First-principles data

Calculations on orthorhombic EuCdGeSe4 (Ama2, no. 40) with PBEsol yield a lattice constant a of 10.557 Å, a lattice constant b of 10.383 Å and a lattice constant c of 6.634 Å. As measured, it has a = 10.752, b = 10.627, c = 6.674 Å (293 K, X-ray diffraction, on the paper's own axes).

With PBE0, we obtain for half-Heusler niobium iron antimonide a spin moment of Nb of 0.00 μB and a spin moment of Fe of 0.00 μB.

Calculations on chalcopyrite manganese germanium diarsenide with r2SCAN+rVV10 yield a formation energy of -0.17 eV/atom.

Calculations on cubic Pd2ZrIn (Fm-3m, no. 225) with r2SCAN+rVV10 yield a formation energy of -0.76 eV/atom.

With r2SCAN, we obtain for β-yttrium fluoride a calculated band gap of 8.67 eV.

With HSE06+D3, we obtain for hcp Ru (P63/mmc) a volume of 12.8 Å³/atom. As measured, it has a volume of 13.55 Å³/atom (diffraction).

Calculations on rock-salt KBr (Fm-3m) with r2SCANh yield a volume of 36.1 Å³/atom. When it is measured, the volume is 35.69 Å³/atom (diffraction).

Calculations on B33 HfPt (Cmcm, no. 63) with r2SCAN+rVV10 yield a cohesive energy of 7.61 eV per atom.

With vdW-DF3-opt2, we obtain for tetragonal SrAuSi3 (I4mm, no. 107) a lattice constant a of 4.441 Å and a lattice constant c of 9.836 Å. Experiment gives it a = 4.409, c = 9.947 Å.

With rVV10, we obtain for half-Heusler TiPtSn (F-43m, no. 216) a volume of 20.6 Å³/atom. Experiment gives it a volume of 19.48 Å³/atom (diffraction).

Calculations on CdCl2-type ferrous chloride with optB88-vdW yield a volume of 20.8 Å³/atom. As measured, it has a volume of 21.91 Å³/atom (diffraction).

Calculations on Nb4AlC3 MAX phase with PBE yield an isotropic shear modulus of 148 GPa, an isotropic Young's modulus of 361 GPa, an isotropic Poisson's ratio of 0.222, an elastic constant C11 of 426 GPa, an elastic constant C12 of 123 GPa and an elastic constant C13 of 128 GPa. In experiments on it, the shear modulus is 127 GPa, the Young's modulus is 306 GPa and the Poisson's ratio is 0.2 (413 MAX phase).

With r2SCAN+rVV10, we obtain for NaBa4Sb3O12 (Im-3m) a static dielectric constant of 21.0. When it is measured, the static permittivity is 14.8 (cubic, at 1 MHz).

Calculations on skutterudite iridium triantimonide (single point on the r2SCAN geometry) with B3LYP yield a calculated band gap of 0.87 eV.

With PBE+D3, we obtain for Th3P4-type Nd3Te4 a lattice constant a of 9.409 Å. When Nd3Te4 (I-43d) is measured, a = 9.43 Å (diffraction).

With SCAN, we obtain for monoclinic Na2In2GeSe6 (Cc, no. 9) a formation energy of -0.80 eV/atom.

Calculations on orthorhombic perovskite strontium hafnate (Pnma, no. 62) with r2SCAN+D3 yield a volume of 13.6 Å³/atom.

Calculations on ferberite (FeWO4) (P2/c) with r2SCAN+D4 yield a volume of 11.0 Å³/atom. In the lab, it shows a volume of 11.66 Å³/atom (diffraction).

Calculations on portlandite (calcium hydroxide) with revPBE+D3 (remark: without LO-TO splitting) yield a highest zone-center phonon of 3719 cm-1. As measured, it has a highest zone-centre phonon of 3637 cm⁻¹ (portlandite, powder, FTIR).

Calculations on NaCl-type ytterbium arsenide with PBE+D3 yield an elastic constant C33 of 169 GPa, an elastic constant C44 of 16.7 GPa and an elastic constant C66 of 16.7 GPa. As measured, YbAs (Fm-3m) has a C44 of 47 GPa (NaCl structure, single crystal, Brillouin scattering).

Calculations on half-Heusler TiCoSb (F-43m) with revPBE+D3 yield a magnetic moment of 0.00 μB/atom.

With PBEsol, we obtain for zinc-blende indium antimonide a lattice constant a of 6.518 Å. Measurements on it find a = 6.478 Å (zincblende).

Calculations on Cu3SbSe4 (I-42m) with HSE06+D3 yield a lattice constant a of 5.586 Å and a lattice constant c of 11.151 Å. Measurements on it find a = 5.654, c = 11.256 Å (298 K).

With RPBE, we obtain for NaCl-type sodium hydride a calculated least direct gap of 4.68 eV.